Crystal, Space group, Case, Functional, Calculated E_gap [eV], measured
(110)-oriented ordered PbS₀.₅Se₀.₅ surface, No. 141, 6.4 Å thick layer, TASK, 0.40, "bulk PbS0.5Se0.5 (alloy, Fm-3m): band gap = 0.33 eV (300 K)"
(010)-oriented W₂NiB₂ surface, No. 71, 4.5 Å thick layer, DFT (PBEsol), 0.00, -
(001)-oriented Y₆CoCu₅ surface, No. 71, 7.2 Å thick layer, HSE12, 0.00, -
TiTaMnIr, -, "(110)-oriented slab, thickness ≈ 9 Å, Pt substituted for the outermost Ir", HSE06 hybrid DFT, 0.00, -
NaRuPb2O6, P21/c, "(001) surface, 4.0 Å film", HSE06 hybrid DFT, 1.57, -
Ag₂Cu₄BiAsSe₈, No. 38, -, rVV10, 0.00, -
Ni₃PtSi₄Ge₄, No. 139, -, HSE06 hybrid DFT, 0.00, -
Sb₄In₂SeS₇Cl₂, No. 1, -, DFT (PBEsol), 1.07, -
Co₄Cu, No. 87, -, r2SCAN+rVV10, 0.00, -
Lu₆In₂S₇O₅, No. 1, -, DFT (PBEsol), 2.16, -
Zr₂VC, No. 194, -, HISS, 0.00, -
AgGeSeS2, C2/m, "sheet, 1 layer", HSE06+D3(BJ), 0.00, -
(101)-oriented V₅Se₄ surface, No. 87, 9.2 Å thick layer, HSE06 hybrid DFT, 0.00, -
(100)-oriented SrMg₂AuGa surface, No. 107, 6.6 Å thick layer, optB88-vdW, 0.00, -
Rh3Ni5, Cmmm, -, DFT (PBEsol), 0.00, -
Ca₂MnRe₃O₁₆, No. 8, -, DFT (PBEsol), 2.33, -
Fe2PtPd, P4/mmm, "(110) surface, 5.7 Å film", r2SCAN meta-GGA, 0.00, -
MgGe2I6, C2/m, -, rVV10, 2.20, -
AlP₃, No. 166, -, rev-vdW-DF2, 0.00, -
SrCaI4, P2/m, "sheet, 1 layer", HSE06+D3, 5.12, -
Ti₆Sn₂Pt, No. 189, -, r2SCAN meta-GGA, 0.00, -
Y2Sc4Sn3O2, I4/mmm, -, vdW-DF2, 0.00, -
MoIr3Al2, P4/mmm, "(110) surface, 12.2 Å film", DFT (PBEsol), 0.00, -
(0001)-oriented Ti₃W₄ surface, No. 166, 6.3 Å thick layer, WC, 0.00, -